DFT results

Pb3S2Se in P-3m1 | PET-OMAD-S (machine-learned potential) | cell volume per atom 26.6 A^3/atom
In5GaSb6 in P-4m2 | DFT (LDA) | cell volume per atom 32.8 A^3/atom
Bi2Be2LiK in P-3m1 | PET-MAD-S 1.6 (machine-learned potential) | cell volume per atom 23.4 A^3/atom
AuPtZn2Ba in I4mm | r2SCAN+SOC | cell volume per atom 21.7 A^3/atom
HfWO4 in Imm2 | DFT (r2SCAN) | cell volume per atom 19.7 A^3/atom
AsSAt in P21/m | DFT (LDA) | cell volume per atom 28.9 A^3/atom
Co2SbAsS2 in P21, +1% uniaxial deformation along [001] | r2SCAN+rVV10 | cell volume per atom 15.4 A^3/atom
zinc blende gallium mononitride, biaxially strained by -3% in the (110) plane | DFT (r2SCAN) | cell volume per atom 11.0 A^3/atom; vs measured: unstrained GaN (P63mc): volume 11.52 Å³/atom (diffraction)